crystal  symmetry  case  experimental value  theory  remark  result
Nb$_{3}$S$_{4}$  P6$_{3}$/m, #176  Ti atom occupying a Nb lattice site, substitution level 1/12  -  HSE06  -  mean density of states in a window of roughly ±0.4 eV centred on E$_{F}$ 0.233 states/eV per atom
wolframite-type NbO$_{4}$Sc  P2/c, #13  As atom occupying a Sc lattice site, substitution level 1/4  undoped NbO4Sc (monoclinic wolframite-type, P2/c): band gap 4.8 eV (powder, UV-vis diffuse reflectance)  HISS  -  calculated widest band gap in the vicinity of the Fermi level 4.101 eV; calculated HOMO-LUMO energy gap ΔE$_{HL}$ 4.101 eV
CuNi$_{3}$Y$_{2}$  P6$_{3}$/mmc, #194  -  -  LDA  doubtful: it includes the strain energy of another functional's geometry  enthalpy of formation -0.4 eV atom⁻¹
Sr2MgIr4Ge3  P-4m2  neutral H interstitial, 30-atom cell, from the pure elements  -  PBEsol  -  E$_{f}$ -0.1 eV